PtPdCo6Si4 (space group Pm, No. 6) by DFT-HSE06 -> density of states within about 0.4 eV of the Fermi energy 0.229 states/eV per atom, spin polarization around the Fermi energy 6.77 %, maximum local spin moment 1.872 Bohr magnetons
Pd4AuIn (space group C2/m), -0.8% biaxial strain in the (001) plane by PET-OMAD-S (machine-learned potential) -> volume 16 A^3/atom
FeCoAl2 (space group P4/mmm, No. 123) by DFT-PBEsol -> net magnetization 0.1 μB per atom
K2SrTa2O7 (space group I4/mmm, No. 139) by DFT (LDA) -> volume 14 A^3/atom; vs expt.: volume 14.42 Å³/atom (diffraction)
NbWCN (space group Pm, No. 6), -1% biaxial strain in the (001) plane by PET-MAD-S 1.6 (machine-learned potential) -> volume 13 A^3/atom
TiAuIn2 (space group P4/mmm, No. 123) by DFT-PBEsol -> formation energy per atom -0.3 eV/atom
Li5HCl4 (space group I4/mmm, No. 139), -1% uniaxial strain along [110] by HSE06+BSE -> electron–hole binding energy of the lowest direct excitonic state 1.118 eV, lowest optically allowed excitonic transition energy 4.732 eV, index of refraction n at a wavelength of 589 nm accounting for electron-hole attraction 1.910
Ni5Li2Sn (space group I4/mmm) by SevenNet-0 (machine-learned potential) (remark: doubtful: it relaxed to a cell whose proportions differ from the given one's by over 8%) -> volume 12 A^3/atom
Sc2In2GaN5 (space group R-3m, No. 166) by DFT-r2SCAN -> shear modulus (VRH average) 103.9 GPa, Young's modulus (Voigt–Reuss–Hill average) 266.6 GPa, elastic constant C11 385.6 GPa, elastic constant C12 137.8 GPa, elastic constant C13 99.25 GPa
ordered Ta0.5Nb0.5Al3 (space group P4/mmm, No. 123) by vdW-DF3-opt2 -> density of states within about 0.4 eV of the Fermi energy 0.170 states/eV per atom
BiTiF6 (space group R-3, No. 148) by DFT-r2SCAN -> formation energy per atom -3.1 eV/atom
In2GaAs3 (space group C2/m), at 1 GPa by DFT-HSE06 -> density of states within about 0.4 eV of the Fermi energy 0.251 states/eV per atom
BaZnPbGa2 (space group Imm2) by PBEsol+D3(BJ) -> volume 23 A^3/atom
Pt3TiTeSe7 (space group P3m1), at 1 GPa by r2SCAN+rVV10 -> density of states within about 0.4 eV of the Fermi energy 0.326 states/eV per atom
Cd3Be3Se2Te4 (space group Cm, No. 8) by MACE-MPA-0 (machine-learned potential) -> volume 27 A^3/atom
CO2 (space group Pbcn, No. 60), at 1 GPa by vdW-DF2 (remark: doubtful) -> harmonic mean of the directional hole effective masses 2.740 m0